Simulation summary

[DFT (PBEsol)] tetragonal KTi₂CP in P4mm, no. 99, ε_biax = -0.75% in the (110) plane: lattice constant a = 4.020 Å, lattice constant c = 6.563 Å, density = 2.784 g/cm³, mean distance to the nearest neighbour = 2.301 Å, shortest distance from C to its first shell of neighbours = 2.077 Å, longest distance from C to its first shell of neighbours = 2.077 Å
[DFT (PBE)] monoclinic Pt₂IrNiSi₄ in Pm, no. 6: lattice constant a = 5.456 Å, lattice constant b = 3.520 Å, lattice constant c = 5.999 Å, density = 10.86 g/cm³, mean distance to the nearest neighbour = 2.396 Å, β of the conventional cell = 90.08 °
[DFT (PBEsol)] orthorhombic ordered In₀.₅Ga₀.₅P₀.₇₅Sb₀.₂₅ in Amm2, no. 38, ε_biax = +3% in the (010) plane: lattice constant a = 4.208 Å, lattice constant b = 8.119 Å, lattice constant c = 12.07 Å, density = 4.701 g/cm³, mean distance to the nearest neighbour = 2.493 Å, shortest distance from P to its first shell of neighbours = 2.412 Å
[DFT (PBEsol)] orthorhombic ordered TlCl₀.₅I₀.₅ in Amm2, no. 38, under uniaxial strain of -1.5% in the [100] direction: lattice constant a = 4.829 Å, lattice constant b = 4.556 Å, lattice constant c = 12.29 Å, density = 7.011 g/cm³, mean distance to the nearest neighbour = 3.080 Å, shortest distance from Cl to its first shell of neighbours = 2.920 Å
[rev-vdW-DF2] PbCdSnTe4 in R3m: lattice constant a = 4.424 Å, lattice constant c = 38.96 Å, density = 7.157 g/cm³, mean distance to the nearest neighbour = 3.063 Å, shortest distance from Pb to its first shell of neighbours = 3.205 Å, longest distance from Pb to its first shell of neighbours = 3.230 Å
[DFT (PBE)] KTaO3 in Pm-3m: lattice constant a = 4.019 Å, density = 6.855 g/cm³, mean distance to the nearest neighbour = 2.176 Å; vs experiment: a = 3.989 Å (single crystal), density 7.013 g/cm³ (perovskite type, X-ray cell volume)
[DFT (PBEsol)] Sn₃PbS₂Se₂, free-standing 2D crystal: lattice constant a = 8.311 Å, lattice constant b = 8.571 Å, mean distance to the nearest neighbour = 2.657 Å, height between the outermost atoms = 2.838 Å, shortest distance from Pb to its first shell of neighbours = 2.672 Å, longest distance from Pb to its first shell of neighbours = 3.047 Å
[DFT (PBE)] ZnO in F-43m, -1% biaxial strain in the (111) plane: lattice constant a = 4.594 Å, density = 5.575 g/cm³, mean distance to the nearest neighbour = 1.989 Å, shortest distance from O to its first shell of neighbours = 1.989 Å, longest distance from O to its first shell of neighbours = 1.992 Å, strain normal to the (111) plane = 0.805 %; vs experiment: unstrained ZnO (P63mc): density 5.606 g/cm³ (bulk); unstrained ZnO (zinc blende, F-43m): a = 4.463 Å
[PBE+D3(BJ)] rhombohedral cadmium chloride (CdCl₂) in R-3m, no. 166, ε_biax = +1% in the (0001) plane: lattice constant a = 3.895 Å, lattice constant c = 17.40 Å, density = 3.994 g/cm³, mean distance to the nearest neighbour = 2.660 Å, shortest distance from Cd to its first shell of neighbours = 2.660 Å, longest distance from Cd to its first shell of neighbours = 2.660 Å; vs experiment: unstrained CdCl2 (C19, R-3m): density 4.047 g/cm³; unstrained CdCl2 (CdCl2 type, R-3m): a = 3.854 Å
[DFT (PBE)] TaNbAsP in Pc: lattice constant a = 4.824 Å, lattice constant b = 4.816 Å, lattice constant c = 6.264 Å, density = 9.386 g/cm³, mean distance to the nearest neighbour = 2.565 Å, β of the conventional cell = 112.6 °
[DFT (PBE)] rhombohedral PbSi₅N₈ in R-3m, no. 166, ε_biax = +1.5% in the (0001) plane: lattice constant a = 5.786 Å, lattice constant c = 14.31 Å, density = 5.519 g/cm³, mean distance to the nearest neighbour = 1.888 Å, shortest distance from N to its first shell of neighbours = 1.812 Å, longest distance from N to its first shell of neighbours = 2.162 Å
[DFT (PBE)] Ca2Zn3O5 in Immm, at 4 GPa: lattice constant a = 3.149 Å, lattice constant b = 4.182 Å, lattice constant c = 18.14 Å, density = 4.953 g/cm³, mean distance to the nearest neighbour = 2.079 Å, shortest distance from O to its first shell of neighbours = 1.915 Å
[DFT (PBE)] cubic WNb in Pm-3m, no. 221, under an applied pressure of 8 GPa: lattice constant a = 3.204 Å, density = 13.97 g/cm³, mean distance to the nearest neighbour = 2.775 Å, shortest distance from Nb to its first shell of neighbours = 2.775 Å, longest distance from Nb to its first shell of neighbours = 2.775 Å, change in volume = -3.180 %
[DFT (PBE)] rhombohedral NiCu₃TlAs₁₀ in R3m, no. 160: lattice constant a = 7.884 Å, lattice constant c = 19.11 Å
[DFT (PBE)] hexagonal CaZrAg₂Pb₂ in P-62m, no. 189: lattice constant a = 7.352 Å, lattice constant c = 9.359 Å, density = 8.658 g/cm³, mean distance to the nearest neighbour = 2.963 Å, shortest distance from Pb to its first shell of neighbours = 2.863 Å, longest distance from Pb to its first shell of neighbours = 3.290 Å
[r2SCAN meta-GGA] wurtzite-stannite Cu2CdGeS4 in Pmn21: lattice constant a = 7.702 Å, lattice constant b = 6.538 Å, lattice constant c = 6.294 Å, density = 4.614 g/cm³, mean distance to the nearest neighbour = 2.295 Å; vs experiment: a = 7.705 Å (powder X-ray diffraction, on the paper's own axes), density 4.6 g/cm³ (orthorhombic, from X-ray cell)